With DFT (r2SCAN), we obtain for Bi1 Cu1 La2 S5 (Ima2, no. 46) a volume of 21.9 Å³/atom.
Calculations on Bi2 Ca1 O6 (P3̄1m, no. 162) with mBJ yield a hole mass (harmonic mean over directions) of 4.956 m_e.
Calculations on tetragonal perovskite SZO with r2SCAN+D3(BJ)-ATM yield a mean electronic relative permittivity of 4.246, a long-wavelength refractive index (mean over directions) of 2.061 and a birefringence (extraordinary less ordinary index) of 0.026.
Calculations on RbRhSe2 (R-3m) with r2SCAN-L yield a volume of 24.2 Å³/atom.
Calculations on Fe1 Ru1 Sn1 Zr1 (F4̄3m, no. 216) (ε_[110] = +0.8%, uniaxial) with DFT (PBEsol) yield a calculated band gap of 0.00 eV.
Calculations on hexagonal chromium disilicide (-0.5% (0001) biaxial strain) with SCAN yield a volume of 11.5 Å³/atom. As measured, unstrained CrSi2 (P6422) has a volume of 12.02 Å³/atom (diffraction).
Calculations on Mg1 Se2 Te3 Zn4 (I4̄m2, no. 119) with HISS+SOC yield a calculated smallest direct gap of 2.143 eV.
Calculations on As2 B1 Ga1 In2 Sb2 (Pmm2, no. 25) with DFT (r2SCAN) yield a volume of 25.9 Å³/atom.
With r2SCAN+D3(BJ)-ATM, we obtain for Al3 As3 Ga2 N1 P1 (Cm, no. 8) a volume of 19.3 Å³/atom.
Calculations on C1 Ge1 Sn2 (P6₃mc, no. 186) (-1.2% (101̄0) biaxial strain) with DFT (r2SCAN) yield a volume of 21.7 Å³/atom.
With DFT (r2SCAN), we obtain for Co2 Nb1 Si2 Ta1 (P4̄m2, no. 115) a lowest optical phonon at the zone centre (negative if imaginary) of 148.5 cm⁻¹, a mean electronic relative permittivity of 19.12 and a long-wavelength refractive index (mean over directions) of 4.373.
With PET-OMAD-S (machine-learned potential), we obtain for Ag2HgSnTe4 (I-42m) (remark: without LO-TO splitting) a highest zone-center phonon of 176 cm-1.
With MS-B86bl, we obtain for Hg1 O2 Zn1 (R3m, no. 160) a formation energy of -0.59 eV/atom.
Calculations on Cd2 In1 K1 S2 Se2 (Fmm2, no. 42) with DFT (PBEsol) (remark: doubtful) yield a mean electronic relative permittivity of 6.221 and a long-wavelength refractive index (mean over directions) of 2.494.
Calculations on Ge4 Pb1 Sn1 (Imm2, no. 44) with DFT (r2SCAN) yield a density of states within about 0.2 eV of the Fermi level of 0.125 states/eV per atom.
Calculations on Sr2PtCuAs2 (P-6m2) with hybrid DFT (HSE06) (remark: without LO-TO splitting) yield a highest zone-center phonon of 226 cm-1.